Cd2SeTe in P3m1, +1.5% biaxial strain in the (0001) plane by HSE06@PBE → calculated E_gap 0.87 eV
NiFeZnO4 in Imma, +0.5% biaxial strain in the (100) plane by CHGNet 0.3.0 (machine-learned potential) → E_strained − E_unstrained 0.241 meV atom⁻¹, average of the two in-plane principal stresses (tension taken as positive) 0.756 GPa
MoVGeSi3 in Amm2 by DFT (PBEsol) → average DOS within approximately ±0.2 eV of the Fermi level 0.358 states/eV per atom
SnGe3Si2N8 in Pm by WC (remark: doubtful) → m_h* (harmonic average over directions) 1.739 mₑ
stannic oxide in P6_222 by mBJ → calculated minimum vertical band gap 3.782 eV; vs experimental value: SnO2 (P42/mnm): band gap 3.6 eV (bulk)
TiOHCl in Pmm2, +0.8% biaxial strain in the (001) plane by DFT (PBEsol) → total magnetic moment per atom 0.29 μB/atom
GaInAl2O6 in P-6m2 by SCAN → calculated E_gap 2.55 eV
rhombohedral aluminium carbide in R-3m, +1.6% biaxial strain in the (0001) plane, other dimensions held by PW91 → m_h* (harmonic average over directions) 0.694 mₑ, E_strained − E_unstrained 7.723 meV atom⁻¹, average of the two in-plane principal stresses (tension taken as positive) 6.434 GPa
MoWSe4 in P-6m2 by HSE06@PBE → calculated minimum vertical band gap 1.968 eV; vs experimental value: MoWSe4 (alloy, P63/mmc): smallest direct gap 1.6 eV (80 K, reflectance)
MoWO6 in P4cc, -2.4% biaxial strain in the (001) plane by DFT-LDA → calculated E_gap 0.87 eV
Co3RuSi4 in R3, +3% biaxial strain in the (0001) plane, other dimensions held by DFT (PBE) → ⟨d_NN⟩ 2.340 Å, smallest first-neighbour distance of cobalt 2.316 Å, largest Co–ligand distance in the first coordination shell 2.866 Å
TiSSe, 2D slab by DFT (PBEsol) → ⟨d_NN⟩ 2.441 Å, distance between the outermost atomic planes 2.967 Å, unit cell dimension a 3.413 Å, ⟨d_NN⟩ (Ti site, 6-fold coordination) 2.469 Å
AgLi2 in P6/mmm by r2SCAN meta-GGA → V/N 16.3 Å^3/atom
FeAlNi2 in P4/mmm, +3% uniaxial strain along [001], other dimensions held by revPBE → average DOS within approximately ±0.2 eV of the Fermi level 0.763 states/eV per atom, ⟨v_F⟩ 3.225 10⁵ m/s, electron spin polarization in an energy window around E_F -51.80 %, largest local magnetic moment (spin contribution) 2.841 μ_B
Cd2Sb2Te5 in P-3m1, +0.75% uniaxial strain along [11-20] by PBE+D3(BJ) → V/N 29.4 Å^3/atom
AlNaCs2F6 in Fm-3m, on the lattice of Cs2NaFeF6 by CHGNet 0.3.0 (machine-learned potential) → G_H 8.02 GPa, VRH Young's modulus 21.99 GPa, elastic constant C11 30.60 GPa, elastic constant C12 27.45 GPa, elastic constant C44 19.80 GPa, ν (Hill average) 0.371
CoRu in R-3m by DFT (PBE) → average DOS within approximately ±0.4 eV of the Fermi level 1.345 states/eV per atom, largest local magnetic moment (spin contribution) 1.565 μ_B
Al8BC5 in R-3m by DFT (PBEsol) (remark: doubtful) → average DOS within approximately ±0.4 eV of the Fermi level 0.168 states/eV per atom
Ag3Fe3Sb2 in P4mm by MACE-MPA-0 (machine-learned potential) → bulk modulus K 79 GPa
CuAgCd in Imma, +2% biaxial strain in the (010) plane by AM05 → average DOS within approximately ±0.2 eV of the Fermi level 0.345 states/eV per atom
sinoite (disilicon dinitride oxide), at 8 GPa by DFT (PBEsol) → unit cell dimension a 8.740 Å, cell parameter along the b axis 5.338 Å, c lattice constant 4.765 Å, ρ 2.993 g/cm³, ⟨d_NN⟩ 1.659 Å, smallest first-neighbour distance of oxygen 1.625 Å; vs experimental value: Si2N2O (Cmc21): a = 8.891, b = 5.478, c = 4.83 Å (diffraction, on the paper's own axes); Si2N2O (orthorhombic, Cmc21) at ambient pressure: density 2.81 g/cm³ (theoretical (full) density)
Ta2NbP3 in Pmc21 by DFT (PBE) → ρ 9.316 g/cm³, ⟨d_NN⟩ 2.489 Å, unit cell dimension a 3.190 Å, cell parameter along the b axis 9.156 Å, c lattice constant 6.685 Å, ⟨d_NN⟩ (P site, 5-fold coordination) 2.568 Å
Cr2PAs in P-6m2, at 6 GPa by optB88-vdW → total magnetic moment per atom 1.02 μB/atom
lithium nickel silicate in Fmm2 by rigid-ion Morse (force field) (remark: doubtful: it relaxed to a cell whose proportions differ from the given one's by over 8%) → Debye temperature (elastic) 575.4 K